When Zr₂Hf₄C₃N₃ (Cm) is calculated with MACE-MPA-0 (machine-learned potential), the wavenumber of the lowest-lying optical phonon at the Brillouin zone centre (negative if imaginary) is 91.59 cm⁻¹. We ran r2SCAN+D3(BJ) on SnHfS₂Se₂ (P3m1) (ε_[11-20] = -2.25%, uniaxial) (remark: without LO-TO splitting) and found that its highest optical phonon frequency at Γ is 339 cm⁻¹. When vesignieite BaH₂Cu₃V₂O₁₀ (C2/m) (biaxial ε∥ = -1%, (010) plane) is calculated with DFT-PBEsol, the volume is 11.4 Å³/atom. Experiment gives unstrained BaH2Cu3V2O10 (C2/m) a volume of 11.64 Å³/atom (diffraction). We ran DFT-PBE on Zn₂CdSSe₂ (Cm) (ε_[100] = -1%, uniaxial) and found that its maximum distance from Cd to its first-shell neighbors is 2.659 Å and its average transverse strain is 0.272 %. We ran PET-OMat-S (machine-learned potential) on AgPtMnGe (F-43m) and found that its wavenumber of the lowest-lying optical phonon at the Brillouin zone centre (negative if imaginary) is 83.31 cm⁻¹. When AlInSc₆N₈ (Pmmm) is calculated with PET-OMat-S+D3(BJ) (machine-learned potential) (remark: without LO-TO splitting), the highest optical phonon frequency at Γ is 668 cm⁻¹. We ran DFT-PBEsol on HgPbSe2 (P3m1) and found that its crystallographic density Dx is 7.036 g/cm^3, its average nearest-neighbor distance is 2.723 Å, its a is 4.348 Å, its unit-cell parameter c is 8.154 Å and its average distance from the Pb site to its 4 nearest neighbors is 2.953 Å. We ran GW (G₀W₀@PBE) on ordered SnS₀.₅Se₀.₅ (Pmn2₁) ((010) plane strained biaxially by +2%, remaining dimensions unchanged) and found that its calculated smallest direct gap is 1.356 eV. We ran DFT-r2SCAN on a 2D sheet of ReVS₄ and found that its ionization potential is 5.78 eV. We ran PBE+U on MnRbAs₃O₉ (P-6c2) and found that its volume is 17.1 Å³/atom. We ran rev-vdW-DF2 on ScGe₂SbTe₅ (P3m1) (shear strain of +0.75% between the [11-20] and [0001] directions) and found that its electron effective mass m* is 0.22 m₀. When GeSiO4 (Cmmm) (-3% biaxial strain in the (001) plane) is calculated with PBE0@PBE, the calculated smallest direct gap is 6.300 eV. We ran PET-OMAD-S (machine-learned potential) on chalcopyrite MgSnAs2 (I-42d) and found that its isotropic shear modulus μ (Hill approximation) is 20.43 GPa, its VRH Young's modulus is 53.78 GPa, its C11 is 65.90 GPa, its C12 is 40.12 GPa, its C13 is 40.43 GPa and its C33 is 65.82 GPa. We ran PBE0 on ScLaO₃ (P6₃/mmc) and found that its calculated VBM–CBM gap is 5.66 eV. Measurements on ScLaO3 (Pnma) find a band gap of 6.0 eV (onset of optical conductivity). When ZrHfSr₂O₆ (I4/m) (biaxial ε∥ = +1.6%, (001) plane) is calculated with DFT-PBEsol (remark: doubtful), the hole conductivity effective mass (directional harmonic mean) is 2.086 m₀. When Ti₃CaBa₂O₉ (P-3m1) (same cell size and shape as Ba₂SrTi₃O₉) is calculated with DFT-PBEsol, the calculated VBM–CBM gap is 1.80 eV. We ran DFT-PBEsol on a 2D sheet of ZrTe₂ (εxx = +1%, other strain components zero, x ∥ shortest lattice vector) and found that its near-Fermi-level density of states (DOS, window half-width ≈ 0.2 eV) is 0.294 states/eV per atom, its strain energy per atom is 0.853 meV atom⁻¹ and its uniaxial stress as force per unit width (positive for tension) is 0.432 N/m. We ran DFT (LDA) on Ti₃WSe₅TeS₂ (P3m1) (shear strain of +1.5% between the [1-100] and [0001] directions) (remark: doubtful: it includes the strain energy of another functional's geometry) and found that its strain energy per atom is -0.020 meV atom⁻¹. We ran LDA+U on MnPSe3 (C2/m) and found that its calculated VBM–CBM gap is 1.18 eV. Experiment gives MnPSe3 (R-3) an optical gap of 2.5 eV. When Zn₂Ni₉Nb (P4/mmm) is calculated with DFT-PBEsol (remark: doubtful), the near-Fermi-level density of states (DOS, window half-width ≈ 0.4 eV) is 0.831 states/eV per atom and the spin polarisation of the electronic states near the Fermi level is -33.53 %. We ran DFT-PBE on AlGa₂N₂Sb (P3m1) and found that its near-Fermi-level density of states (DOS, window half-width ≈ 0.2 eV) is 0.192 states/eV per atom. When MoNb₃N₄ (Pmm2) (+4.5% [010] uniaxial strain, lateral dimensions fixed) is calculated with PET-OMat-S (machine-learned potential), the strain energy per atom is 42.10 meV atom⁻¹ and the uniaxial stress (+ tensile, − compressive) is 26.30 GPa. When ordered SnTe₁.₅S₀.₅ (Cm) ((010) plane strained biaxially by +3%, remaining dimensions unchanged) is calculated with LAK, the near-Fermi-level density of states (DOS, window half-width ≈ 0.4 eV) is 0.259 states/eV per atom. We ran MACE-MPA-0 (machine-learned potential) on Al₃Nb₂Hf₃ (P6₃/mcm) and found that its volume is 18.8 Å³/atom. We ran PW91 on PdPtSn8 (C222) (+3% uniaxial strain along [100]) (remark: doubtful) and found that its near-Fermi-level density of states (DOS, window half-width ≈ 0.2 eV) is 0.408 states/eV per atom. When α-Cs₃Sb₂Cl₉ (P321) is calculated with revPBE+D3(BJ), the hole conductivity effective mass (directional harmonic mean) is 0.913 m₀. We ran DFT-HSE06 on a 2D sheet of GeBi₂Te₄ and found that its electron affinity is 4.07 eV. When LuTlTe₂ (R-3m) (same cell size and shape as TlSbTe₂) is calculated with PET-OMat-S (machine-learned potential), the wavenumber of the lowest-lying optical phonon at the Brillouin zone centre (negative if imaginary) is 37.12 cm⁻¹. When Y3ScSi6N8O6 (Cm) (-1% uniaxial strain along [100]) is calculated with DFT-PBEsol, the a is 10.52 Å, the b-axis lattice constant is 10.73 Å, the unit-cell parameter c is 4.854 Å, the crystallographic density Dx is 4.170 g/cm^3, the average nearest-neighbor distance is 1.781 Å and the min. Y–1NN distance is 2.321 Å. When Al4N3P (P-43m) is calculated with optB88-vdW, the B0 is 152 GPa. When BiCo₂AuO₄ (C2/m) (biaxial ε∥ = -3%, (001) plane) is calculated with DFT-PBEsol, the maximum distance from Bi to its first-shell neighbors is 2.281 Å and the (001) out-of-plane strain is 2.547 %. When Al₅V₂ (P4/mbm) (ε_[100] = -0.5%, uniaxial) is calculated with DFT-PBEsol, the near-Fermi-level density of states (DOS, window half-width ≈ 0.4 eV) is 0.595 states/eV per atom, the strain energy per atom is 0.258 meV atom⁻¹ and the uniaxial stress (+ tensile, − compressive) is -1.127 GPa.